DFT results

HfSiO4 (space group P2) by MACE-MPA-0 (machine-learned potential) => E_f -3.21 eV atom⁻¹ [experiment: HfSiO4 (I41/amd): formation enthalpy -2050 kJ/mol (powder, 298 K, drop solution calorimetry)]
Zn4SeTe3 (space group P4mm) by MACE-MPA-0 (machine-learned potential) (remark: doubtful: it includes the strain energy of another functional's geometry) => E_f -0.38 eV atom⁻¹
Li3TlH8N4 (space group I-4, No. 82) by PET-OMAD-S (machine-learned potential) => E_f -0.43 eV atom⁻¹
Ga3B3N4P2 (space group P3m1) by optB88-vdW (remark: doubtful: it includes the strain energy of another functional's geometry) => E_f 0.04 eV atom⁻¹
ordered Si2.5Ge0.5C2 (space group Imm2, No. 44) by DFT-LDA (remark: doubtful: it includes the strain energy of another functional's geometry) => E_f 0.03 eV atom⁻¹
Ga3Al3As3Bi2Sb (space group Cm) by MS2 (remark: doubtful: it includes the strain energy of another functional's geometry) => E_f -0.20 eV atom⁻¹
TaZr3Ba4O12 (space group Im-3m, No. 229) by r²SCAN+rVV10 (remark: doubtful: it includes the strain energy of another functional's geometry) => E_f -3.56 eV atom⁻¹
Pt3IrSi4 (space group Pm) by PET-OMat-S (machine-learned potential) => E_f -0.70 eV atom⁻¹
SnPdSb2 (space group R3m, No. 160) by PET-OMat-S (machine-learned potential) => E_f -0.06 eV atom⁻¹
Lu2GaAlO6 (space group C2/m) by MACE-MPA-0 (machine-learned potential) => E_f -3.09 eV atom⁻¹
Ba2TiPbO6 (space group Amm2) by r2SCAN meta-GGA (remark: doubtful: it includes the strain energy of another functional's geometry) => E_f -2.68 eV atom⁻¹
ZrBi2PbO6 (space group R32, No. 155) by MACE-MPA-0 (machine-learned potential) => E_f -1.70 eV atom⁻¹
Sb2TaMoO8 (space group I-4, No. 82) by DFT (PBE) => E_f -1.78 eV atom⁻¹
spinel CdCr2O4 (space group Fd-3m) by PBE+U => E_f -2.14 eV atom⁻¹
PbHgSc4 (space group P-6m2, No. 187) by DFT (PBE) => E_f -0.36 eV atom⁻¹
hafnium nitride (HfN) (space group P63/mmc, No. 194) by DFT (PBE) => E_f -1.84 eV atom⁻¹ [experiment: HfN (B1, Fm-3m): formation enthalpy -88.2 kcal/mol (298 K)]